## In5AlPSb5 [Cm], +1% strain applied along the [100] axis
LDA results
computed band gap: 0.00 eV

## Cd6S5Se [P-3m1]
PBEsol results
computed band gap: 0.00 eV

## Ti2RuIrO8 [Cmm2], uniaxially strained by -3% along [010], zero transverse strain
LDA results
computed band gap: 0.00 eV

## ordered Ga0.5Al0.5As [P3m1], (0001) plane strained biaxially by +3%
HSE06@PBE results
computed band gap: 1.02 eV

## LaCuOS [P4/nmm], (001) plane strained biaxially by +2%
HSE06 results
computed band gap: 2.85 eV
measured: unstrained LaCuOS (P4/nmm): band gap 3.1 eV (298 K)

## ordered YTa0.5Nb0.5O4 [C2]
AM05 results
computed band gap: 3.64 eV

## Sc2AsPO8 [I-4m2], (001) plane strained biaxially by -0.75%
r2SCAN results
computed band gap: 4.93 eV

## hexagonal GaP
PBE results
computed band gap: 1.29 eV
measured: GaP (P63mc): band gap 2.19 eV (nanostructure, film, 10 K, photoluminescence excitation)

## AgCrHfS4 [P2/m], uniaxially strained by +1.6% along [100], zero transverse strain
PBE results
computed band gap: 0.33 eV

## 2H-CuAlO2
HSE06 results
computed band gap: 3.52 eV

## zinc-blende SiGe [F-43m], +0.8% biaxial strain in the (110) plane
WC results
computed band gap: 0.40 eV
measured: Si0.5Ge0.5 (alloy, amorphous): optical gap 1.45 eV (film, hydrogenated a-Si,Ge:H, about 50 at.% Ge, glow discharge, Tauc plot)

## CdMnTe2 [Cm]
mBJ results
remark: doubtful: the run may have ended in a false, metastable or unconverged electronic or spin state
computed band gap: 1.62 eV
measured: CdMnTe2 (alloy, F-43m): band gap 2.1 eV (293 K, optical absorption edge)